With HSE, we obtain for Ba4Nb2O9 [P-3m1, no. 164] a volume of 16.9 Å³ per atom. With GGA-PBE, we obtain for Na2BeO2 [Ibam] a formation energy of -1.87 eV per atom. With r2SCAN+U, we obtain for Li4CoFe3O8 [R-3m, no. 166] a density of 4.49 g/cm³ and an energy above competing phases of 37 meV/atom. Calculations on Ti3Ni8In5 [Pm-3m] with r²SCAN yield a net magnetic moment of 0.00 μB per atom. Calculations on Hf2W3Al [R-3m] with r²SCAN yield a calculated band gap of 0.00 eV. Calculations on Fe4RhPd3 [C2/m, no. 12] with r²SCAN yield a net magnetic moment of 1.84 μB per atom. Calculations on Li5AlSi2 [P-4m2, no. 115] with GGA-PBE yield a formation energy of -0.27 eV per atom. With r2SCAN+rVV10, we obtain for CsNaIn2Te4 [P4/nbm, no. 125] a volume of 35.1 Å³ per atom. Calculations on MnOsF6 [R-3] with r²SCAN yield a density of 5.57 g/cm³ and a cohesive energy of 4.34 eV/atom. With r²SCAN, we obtain for Re2Ru5B13 [P3m1] a volume of 9.0 Å³ per atom. Calculations on K3Al3S4I4 [C2, no. 5] with GGA-PBE yield a formation energy of -1.16 eV per atom. Calculations on CuCrF6 [P-1, no. 2] with HSE yield a calculated band gap of 3.08 eV. Calculations on NaPt2Zn3 [P6/mmm, no. 191] with r²SCAN yield a density of 9.82 g/cm³, a cohesive energy of 3.28 eV/atom and a states at Fermi level of 0.21 per eV per atom. Calculations on Cs2NiAs2 [Cmcm, no. 63] with HSE yield a calculated least direct gap of 1.83 eV. With r²SCAN, we obtain for YNi4Sn [F-43m, no. 216] a density of 8.58 g/cm³, an energy above competing phases of 41 meV/atom, a cohesive energy of 4.66 eV/atom and a states at Fermi level of 0.82 per eV per atom. With HSE, we obtain for MgZn2N2 [P-3m1, no. 164] a calculated least direct gap of 1.45 eV and a density of 5.56 g/cm³. Calculations on Nb2AlC MAX phase [P63/mmc] with r²SCAN yield a calculated band gap of 0.00 eV. When it is measured, the band gap is 0 eV (MAX phase, a metal, no gap). With r²SCAN, we obtain for Li6Mo2O9 [R-3m, no. 166] a volume of 13.3 Å³ per atom. With r2SCAN+rVV10, we obtain for vanadium(III) oxide chloride [Pmmn, no. 59] a lead of parallel spins with both orders on one structure of -23.9 meV per magnetic atom, a change of the lead of parallel spins for each 1% more volume of 0.65 meV per magnetic atom, an excess volume of parallel spins over the opposed order of 0.66 %, a size of the moments with parallel spins over that in the opposed order of 1.02, a size of the change in the lead of parallel spins for 1% more volume of 0.65 meV per magnetic atom and a size of the change of volume that would bring the two orders level of 29.4 %. With r²SCAN, we obtain for Ba3Lu4O9 [R3, no. 146] a calculated band gap of 3.95 eV. As measured, it has a band gap of 5.64 eV (powder, diffuse reflectance). Calculations on SrScCl5 [P-1, no. 2] with r²SCAN yield a density of 2.55 g/cm³, an energy above competing phases of 34 meV/atom and a cohesive energy of 4.34 eV/atom. With r²SCAN, we obtain for Ti2Ga2Al3Ge [C222, no. 21] a shear modulus of 96 GPa and a Young's modulus of 226 GPa. With GGA-PBE, we obtain for mercuric selenide [P3221, no. 154] a volume of 30.0 Å³ per atom. When HgSe (F-43m) is measured, the volume is 28.07 Å³/atom (diffraction). Calculations on AlGeSe [P-3m1] with r2SCAN+rVV10 yield a volume of 24.2 Å³ per atom. With r²SCAN, we obtain for SnOsSe [Pmn21, no. 31] (ISPIN = 1) a formation energy of -0.09 eV per atom. Calculations on PI3Cl6 [P1, no. 1] with r2SCAN+D4 yield a net magnetic moment of 0.00 μB per atom. Calculations on Li2Lu2FeO5 [P21/m, no. 11] with r2SCAN+U yield a largest atomic moment of 3.37 μB, a magnetisation of 0.00 T and a lead of parallel spins over the best other order of -5 meV per magnetic atom. Calculations on RbLi2I3 [P-4m2, no. 115] with r2SCAN+rVV10 yield a density of 3.78 g/cm³, an energy above competing phases of 10 meV/atom and a cohesive energy of 2.88 eV/atom. With r2SCAN+rVV10, we obtain for TlAl2AsO6 [C2/m, no. 12] a volume of 13.7 Å³ per atom. With r²SCAN, we obtain for YPt2B [P6222, no. 180] a density of 12.50 g/cm³, an energy above competing phases of -83 meV/atom, a cohesive energy of 6.52 eV/atom and a states at Fermi level of 0.20 per eV per atom. With r²SCAN, we obtain for LiFe4S5 [P2/c, no. 13] a net magnetic moment of 0.00 μB per atom. Calculations on BaFe2Se2S2 [C2/m, no. 12] with LAK yield a calculated excess of the least direct gap over the band gap in LAK of 0.28 eV.